## kyawthuite (bismuth antimonate)
r2SCAN0 results
highest Γ-point phonon frequency including LO-TO splitting: 835 cm⁻¹

## rhombohedral antimony(III) telluride (No. 166)
LAK results
remark: without LO-TO splitting
top zone-centre optical mode: 163 cm⁻¹
measured: highest zone-centre phonon = 165 cm⁻¹ (rhombohedral, Raman spectroscopy)

## D03 triiron silicide
optB88-vdW results
bulk modulus B: 220 GPa

## rock-salt yttrium nitride (No. 225)
PET-OMATPES (a learned potential that was trained on r2SCAN), at its own relaxed structure and not DFT's results
atomic volume: 14.7 Å³ per atom
measured: volume = 14.50 Å³/atom (diffraction)